Calculated properties

We ran HISS on the (110) surface of MoCo2Al in P4/mmm (9.5 Å film) and found that its density of states within about 0.2 eV of the Fermi energy is 0.431 states/eV per atom.

We ran GFN1-xTB (tight binding) on a neutral Si-site vacancy (V_Si) (site 1 of 7) in ordered Si0.5Ge0.5 in P1 (28-atom supercell) (remark: doubtful: a label or description may not fit the structure that was computed) and found that its calculated E_LUMO − E_HOMO is 0.000 eV.

We ran PBEsol on Mg2Nb2O7 in C2/m and found that its V/N is 13.5 Å^3/atom.

When Ba4CaTa3O12 in Im-3m is calculated with r2SCAN+D3(BJ), the density of states within about 0.4 eV of the Fermi energy is 0.248 states/eV per atom.

We ran vdW-DF2 on an Ag atom occupying a Co lattice site (Ag_Co) (14-fold site) in RuCo2Ni2Al5 in Cm (1 of 6 replaced) and found that its density of states within about 0.4 eV of the Fermi energy is 0.450 states/eV per atom, its degree of spin polarisation around E_F is -5.61 %, its cell spin magnetic moment is 3.735 μ_B and its largest on-site spin moment is 0.683 μ_B.

When CsYHgSe3 in Cmcm is calculated with HSE06, the V/N is 32.2 Å^3/atom. In the lab, CsYHgSe3 (Cmcm) shows a volume of 30.65 Å³/atom (153 K, diffraction).

When a neutral Co-site vacancy (V_Co) (14-fold site) in Ti4Co3Pd in R-3m (32-site supercell, all Δμ = 0 relative to the elemental phases) is calculated with r2SCAN (remark: doubtful), the formation energy is 1.64 eV.

When the (001) facet of Mo4AlS8 in I-4m2 (9.7 Å slab) is calculated with LDA (remark: doubtful), the work function φ is 5.18 eV.